Within HISS, Br2CaClSbSr2 (P4/mmm) is found to have a volume of 35.5 Å³/atom. Within BEEF-vdW, ordered Cd0.5Zn0.5S0.25Te0.5Se0.25 (Pm) (remark: without LO-TO splitting) is found to have a highest zone-center phonon of 243 cm-1. NaMgSb (P4/nmm) was studied in optB88-vdW, where its volume equals 27.6 Å³/atom. In the lab, it shows a volume of 27.57 Å³/atom (diffraction). Al2AsGaN2 (P21) was studied in DFT (PBEsol), where its formation energy equals -0.77 eV/atom. Within PET-OMAD-S (machine-learned potential), C5Mo2Si2Ti (R3m) (+2% biaxial strain in the (0001) plane) is found to have a lowest optical phonon at the zone centre (negative if imaginary) of 44.89 cm⁻¹. Within HSE06 hybrid DFT, In5Ga3As8 (R3m) is found to have a volume of 26.4 Å³/atom. Within PET-OMAD-S (machine-learned potential), AgHfInSn (Pmmm) (remark: without LO-TO splitting) is found to have a highest zone-center phonon of 171 cm-1. Within PET-OMat-S (machine-learned potential), Co2YZn (R3m) is found to have a volume of 17.0 Å³/atom. Within PBEsol+DMFT, Cs2VF4 (I4/mmm) is found to have a computed band gap of 4.34 eV. CdHgSTe (Pmm2) (+0.8% biaxial strain in the (001) plane) was studied in PET-MAD-S 1.6 (machine-learned potential), where its energy relative to the unstrained cell equals 0.479 meV/atom and its mean in-plane stress, positive in tension equals 0.309 GPa. Within HSE06+D3, SeS (P1) (+3% biaxial strain in the (010) plane) is found to have a computed band gap of 2.42 eV. LaAgSn (P63mc) was studied in PET-MAD-S 1.6 (machine-learned potential), where its formation energy equals -0.71 eV/atom.